BaPbGe2O6 (P4/mmm) by PBEsol (remark: without LO-TO splitting) → highest phonon wavenumber at q = 0 (without LO–TO splitting) 616 cm-1
HfSnGe2 (R3m) by PET-OMat-S (machine-learned potential) (remark: without LO-TO splitting) → highest phonon wavenumber at q = 0 (without LO–TO splitting) 205 cm-1
Ga2AsSb (P3m1), fixed Al2AsSb cell by PBE (remark: without LO-TO splitting) → highest phonon wavenumber at q = 0 (without LO–TO splitting) 245 cm-1
CuPt-ordered In2PAs (R3m) by PBEsol (remark: without LO-TO splitting) → highest phonon wavenumber at q = 0 (without LO–TO splitting) 300 cm-1
SnPbSe2 (Pmm2) by CHGNet 0.3.0 (machine-learned potential) (remark: doubtful; without LO-TO splitting) → highest phonon wavenumber at q = 0 (without LO–TO splitting) 74 cm-1
Ti2YLaO6 (Fm-3m) by MACE-MPA-0 (machine-learned potential) (remark: without LO-TO splitting) → highest phonon wavenumber at q = 0 (without LO–TO splitting) 742 cm-1
ZnO (zinc oxide) (P4/nmm) by PBE+D3(BJ) (remark: without LO-TO splitting) → highest phonon wavenumber at q = 0 (without LO–TO splitting) 555 cm-1; vs expt.: ZnO (P63mc): highest zone-centre phonon = 551.7 cm⁻¹ (single crystal, 10 K, inelastic neutron scattering)
TaZrCSi (P4/mmm) by MACE-MPA-0 (machine-learned potential) (remark: without LO-TO splitting) → highest phonon wavenumber at q = 0 (without LO–TO splitting) 407 cm-1
Ta2SiC (P4/mmm) by PBE (remark: without LO-TO splitting) → highest phonon wavenumber at q = 0 (without LO–TO splitting) 482 cm-1
YSc2InN4 (I-4m2), +1.5% biaxial strain in the (001) plane, other dimensions held by r²SCAN (remark: without LO-TO splitting) → highest phonon wavenumber at q = 0 (without LO–TO splitting) 521 cm-1
Al4B4N4As3P (P-6m2), +4.5% equibiaxial strain in (0001), other strain components zero by r²SCAN+D3(BJ)-ATM (remark: without LO-TO splitting) → highest phonon wavenumber at q = 0 (without LO–TO splitting) 858 cm-1
Ti4Hf4Si5 (Cmmm) by MACE-MPA-0 (machine-learned potential) (remark: doubtful: it relaxed to a cell whose proportions differ from the given one's by over 8%; without LO-TO splitting) → highest phonon wavenumber at q = 0 (without LO–TO splitting) 376 cm-1
BaC8 (Fddd) by PET-OMAD-S (machine-learned potential) (remark: without LO-TO splitting) → highest phonon wavenumber at q = 0 (without LO–TO splitting) 1403 cm-1
GeSi2N4 (Imma), (001) in-plane biaxial strain of +1.6% by r²SCAN (remark: without LO-TO splitting) → highest phonon wavenumber at q = 0 (without LO–TO splitting) 904 cm-1
ferroelectric LiNbO3 (R3c) by PBEsol (remark: without LO-TO splitting) → highest phonon wavenumber at q = 0 (without LO–TO splitting) 876 cm-1; vs expt.: LiNbO3 (R-3): highest zone-centre phonon = 738 cm⁻¹ (powder, Raman scattering)
CsCl-type RbI (Pm-3m) by PBE (remark: without LO-TO splitting) → highest phonon wavenumber at q = 0 (without LO–TO splitting) 52 cm-1; vs expt.: RbI (Fm-3m): highest zone-centre phonon = 76 cm⁻¹ (film, far-infrared transmission)